Computed values

At the GGA-PBEsol level, Cs₃RbLi₃Te₃ in P4/nmm, #129 shows a shear modulus of 7 GPa and a Young's modulus of 17 GPa. According to r²SCAN+U, BiCoGeO₅ in Pbam, #55 has a shear modulus of 86 GPa and a Young's modulus of 222 GPa. At the r²SCAN+U level, Mg₅NiO₆ in Amm2, #38 shows a shear modulus of 50 GPa and a Young's modulus of 133 GPa. According to r²SCAN+rVV10, LiAg₂VS₄ in I4̄, #82 has a shear modulus of 10 GPa and a Young's modulus of 28 GPa. According to r²SCAN, MgPt2Sn3 in P42/mcm has a shear modulus of 36 GPa and a Young's modulus of 98 GPa. At the r²SCAN level, Tc₂AlSi in Fm3̄m, #225 shows a shear modulus of 108 GPa and a Young's modulus of 282 GPa. At the r²SCAN+U+rVV10 level, Mn₂GeSi₄O₁₂ in P1, #1 shows a shear modulus of 37 GPa and a Young's modulus of 97 GPa. Experimentally, Ga2Se3 (F-43m) has a Young's modulus of 60.5 GPa (Berkovich nanoindentation). At the r²SCAN+rVV10 level, beta-Ga2Se3 in Cc shows a shear modulus of 25 GPa and a Young's modulus of 61 GPa. At the r²SCAN level, ScNi in Pm3̄m, #221 shows a shear modulus of 49 GPa and a Young's modulus of 129 GPa. At the r²SCAN level, AlZr₃Ge₂Te₃ in Pmmn, #59 shows a shear modulus of 58 GPa and a Young's modulus of 142 GPa. According to r²SCAN, Sr₈O₇ in Fm3̄m, #225 has a shear modulus of 51 GPa and a Young's modulus of 125 GPa. According to LDA, TiTcSi in P-62m has a shear modulus of 133 GPa and a Young's modulus of 335 GPa. At the r²SCAN+rVV10 level, Zn₃Al₂Sb₂Te₃ in C2, #5 shows a shear modulus of 27 GPa and a Young's modulus of 69 GPa. According to r²SCAN, Hf₂TaC₂N in P6₃/mmc, #194 has a shear modulus of 209 GPa and a Young's modulus of 503 GPa. At the r²SCAN+rVV10 level, Na₂Au in I4/mcm, #140 shows a shear modulus of 13 GPa and a Young's modulus of 34 GPa. At the r²SCAN level, Li₅Au₆Al in P2/m, #10 shows a shear modulus of 23 GPa and a Young's modulus of 61 GPa. According to r²SCAN, TaNb2N3 in P63/mmc has a shear modulus of 230 GPa and a Young's modulus of 564 GPa. At the r²SCAN level, Hf₃O₃N₂ in Cmcm, #63 shows a shear modulus of 83 GPa and a Young's modulus of 218 GPa. According to r²SCAN+rVV10, La₂Au₂In in P4/mbm, #127 has a shear modulus of 26 GPa and a Young's modulus of 69 GPa. According to r²SCAN, MgPt3Cu2 in Cmmm has a shear modulus of 68 GPa and a Young's modulus of 182 GPa. According to r²SCAN, Hf2In in P63/mmc has a shear modulus of 54 GPa and a Young's modulus of 138 GPa. According to r²SCAN+U, Mg₃MnO₄ in Pm3̄m, #221 has a shear modulus of 110 GPa and a Young's modulus of 268 GPa. At the r²SCAN level, Ca2Pd2Ga in C2/c shows a shear modulus of 30 GPa and a Young's modulus of 78 GPa. At the r²SCAN+rVV10 level, AgAl₅S₈ in R3̄m, #166 shows a shear modulus of 40 GPa and a Young's modulus of 106 GPa.